crystal	space group	case	functional	remark	result	measured
MoPAs	C2/m, No. 12	-	r2SCAN	-	lattice constant a 8.803 Å; lattice constant b 3.258 Å; lattice constant c 7.607 Å	-
Sr2Pt4Ga3As	C222, No. 21	-	r2SCAN	doubtful: the cells may differ in a second way, such as a distortion that only some of them made, so their differences needn't come from the stated change	lattice constant a 6.021 Å; lattice constant b 6.598 Å	-
ordered Ta0.25Nb0.75P	P1, No. 1	-	r2SCAN	-	lattice constant a 4.716 Å; lattice constant b 6.188 Å; lattice constant c 9.433 Å	-
corundum-type In2O3	R-3c	Au substituting for In, 1 in 12	HSE06	-	lattice constant a 5.497 Å; lattice constant c 14.58 Å; mean distance from the doped site to its 6 nearest neighbours 2.211 Å; change in volume per atom 0.247 %	-
In2PbF4	I4/mmm, No. 139	-	r2SCAN+rVV10	-	lattice constant a 4.053 Å; lattice constant c 15.69 Å; density 6.607 g/cm³; mean distance to the nearest neighbour 2.458 Å; mean spacing of the layers 7.845 Å	-
Ti2Fe2RhPtAl2	P-4m2	Au substituting for Rh, 1 in 4	PBEsol	-	lattice constant a 4.218 Å; lattice constant c 5.993 Å; mean distance from the doped site to its 8 nearest neighbours 2.627 Å; change in volume per atom 1.478 %	-
Mo3Ni2N	P4132	-	r2SCAN	-	lattice constant a 6.609 Å	a = 6.634 Å (diffraction)
Cs3BP2	C2/c	-	r2SCAN	-	lattice constant a 9.872 Å; lattice constant b 9.734 Å; lattice constant c 9.923 Å	a = 9.834, b = 9.674, c = 9.859 Å (on the paper's own axes)
BaPo	Fm-3m	Rb substituting for Ba, 1 in 16	r2SCAN	-	lattice constant a 7.213 Å; mean distance from the doped site to its 6 nearest neighbours 3.687 Å; change in volume per atom 0.447 %	-
Cd2Zn2S3Se	Fmm2, No. 42	As_S (site 2 of 2), site fraction 1/12	r2SCAN	-	lattice constant a 7.878 Å; lattice constant b 8.101 Å; lattice constant c 11.67 Å; mean distance from the doped site to its 4 nearest neighbours 2.521 Å; change in volume per atom 0.707 %	-
PdAl6Ge2	P31m, No. 157	-	PBEsol	-	lattice constant a 6.662 Å; lattice constant c 3.908 Å	-
RbSn2Cl5	Fmmm, No. 69	Au_Sn, site fraction 1/8	r2SCAN	-	lattice constant a 11.50 Å; lattice constant b 11.61 Å; lattice constant c 14.33 Å; mean distance from the doped site to its 8 nearest neighbours 3.133 Å; change in volume per atom 1.696 %	-
YAuAgIn	-	(110) film, ~10 Å thick	PBEsol	-	lattice constant a 4.862 Å; lattice constant b 6.876 Å; mean distance to the nearest neighbour 2.879 Å; height between the outermost atoms 8.318 Å	-
Zn2OS	I-42d, No. 122	Se_O, site fraction 1/10	r2SCAN	-	lattice constant a 5.013 Å; lattice constant c 10.01 Å; mean distance from the doped site to its 4 nearest neighbours 2.380 Å; change in volume per atom 3.361 %	-
ordered In0.25Al0.75As	P3m1, No. 156	Si_In, site fraction 1/4	r2SCAN	-	lattice constant a 4.057 Å; lattice constant c 13.37 Å; mean distance from the doped site to its 4 nearest neighbours 2.421 Å; change in volume per atom -1.464 %	-
TiCoCu	P4/nmm	-	PBEsol	-	lattice constant a 3.051 Å; lattice constant c 7.970 Å	-